PET-MAD-S 1.6 (machine-learned potential) predicts that half-Heusler ScAuSn has a volume of 22.5 Å³/atom. Experimentally, ScAuSn (F-43m) has a volume of 22.04 Å³/atom (diffraction).

GFN1-xTB (tight binding) predicts that NbWMo2S8 [P3m1] ((0001) biaxial strain, ε = +2.25%) has a volume of 17.8 Å³/atom.

PBEsol predicts that ordered Si1.5Ge0.5C [P3m1] has a volume of 13.0 Å³/atom.

r2SCAN gives HfNbCN [R3m] a volume of 11.5 Å³/atom.